{"formula": "KTlSeO3", "sg": "P-3", "xc": "HSE06 hybrid DFT", "calculated E_g^dir [eV]": 3.48}
{"formula": "Na2In2GeSe6", "sg": "Cc", "xc": "r2SCAN+rVV10", "calculated E_g^dir [eV]": 1.83, "expt.": "optical gap = 2.47 eV (at an unstated temperature)"}